[AM05] face-centered cubic Pd: cell volume per atom = 14.5 Å^3/atom; vs lab value: volume 14.75 Å³/atom (diffraction)
[HSE06+D3] cubic PbF₂: cell volume per atom = 17.2 Å^3/atom; vs lab value: volume 17.46 Å³/atom (diffraction)
[B3LYP] CsCl-type TmCd (Pm3̄m): lattice constant a = 3.723 Å; vs lab value: a = 3.66 Å
[AM05] B2 MgAg (Pm-3m): lattice constant a = 3.289 Å; vs lab value: a = 3.313 Å (295 K)
[HSE06+D3] C15 TaCo2 (Fd-3m): m_spin(Co) = 1.88 μ_B
[r2SCAN] L10 FePt (P4/mmm): E_f = -0.34 eV per atom; vs lab value: formation enthalpy -45.9 kJ/mol (give or take 0.02)
[revPBE+D3] orthorhombic Rb₂CuVS₄ (Fddd): E_f = -0.99 eV per atom
[RPBE] monoclinic WAl₄ (Cm): E_f = -0.14 eV per atom